DFT results

We ran PW91 on Sb (P4/mmm, No. 123) and found that its atomic volume is 30 Å3/atom. In the lab, Sb (R-3m) shows a volume of 29.96 Å³/atom (4 K, diffraction).
We ran PBE on MnFeCo6 (P4/mmm) and found that its atomic volume is 11 Å3/atom.
When Hf4CN3 (R-3m, No. 166) is calculated with PET-MAD-S 1.6 (machine-learned potential), the atomic volume is 12 Å3/atom.
We ran CHGNet 0.3.0 (machine-learned potential) on baddeleyite-type HfO2 and found that its atomic volume is 12 Å3/atom. When it is measured, the volume is 11.53 Å³/atom (diffraction).